DFT results

crystal & symmetry & system & method & remark & result & measured \\
\hline
Pt8 Ti1 & No. 139 & - & GGA-PBEsol & - & lattice parameter along the a axis 8.296 Å; lattice constant c 3.892 Å & a = 8.312, c = 3.897 Å (diffraction) \\
K2HgO2 & I4/mmm & (100) surface, 7.8 Å film & HSE06@PBE & - & electron affinity 1.35 eV & - \\
C1 Ge5 Sn2 & No. 6 & - & DFT-LDA & - & density of states N(E) averaged over approximately E$_F$ ± 0.4 eV 0.257 states/eV per atom & - \\
Al3 As5 In3 P1 & No. 8 & - & r²SCAN+D3(BJ) & doubtful: it includes the strain energy of another functional's geometry & mixing enthalpy with respect to Cm InAlAs$_2$ and Cm InAlP$_2$ 2.673 meV per atom & - \\